Calculated properties

Nb<sub>5</sub>B<sub>8</sub>F<sub>2</sub> [Immm] | r²SCAN | magnetic moment per atom: 0.00 μB/atom
SnLa<sub>3</sub>N [Pm-3m] | phonons alone in r2SCAN, at 300 K | electron MFP at room temperature: 3.5 nm
PbGeTe<sub>2</sub> [R3m], temperature: 300, doping: 19 | a relaxation time of 10 fs in r2SCAN | maximum n-type power factor at room temperature (τ = 10 fs): 41.0 μW/(cm K²) | maximum p-type power factor at room temperature (τ = 10 fs): 31.1 μW/(cm K²)
La<sub>3</sub>Ge<sub>6</sub>N<sub>11</sub> [P4bm] | r²SCAN | crystallographic density D<sub>x</sub>: 5.89 g/cm^3 | energy relative to competing phases: -31 meV/atom | atomisation energy per atom: 5.09 eV atom⁻¹
monoclinic scandium oxide fluoride [P2<sub>1</sub>/c] | r²SCAN | cell volume per atom: 11.4 Å³/atom [experiment: volume 11.46 Å³/atom (diffraction)]
NaTl3Th2Te6 [C2/m] | r2SCAN+rVV10 | cell volume per atom: 36.1 Å³/atom
YGaAl [P-6m2] | GGA-PBEsol | ρ<sub>ph</sub>(300 K) along the most conductive axis: 25.76 micro-ohm cm | electrical resistivity anisotropy ratio (max/min): 1.00 | ρ(300 K) for 8 nm × 8 nm wire: 34.6 micro-ohm cm
NbZrC [Pnma] | GGA-PBEsol | crystallographic density D<sub>x</sub>: 7.15 g/cm^3 | D(E<sub>F</sub>): 0.55 per eV per atom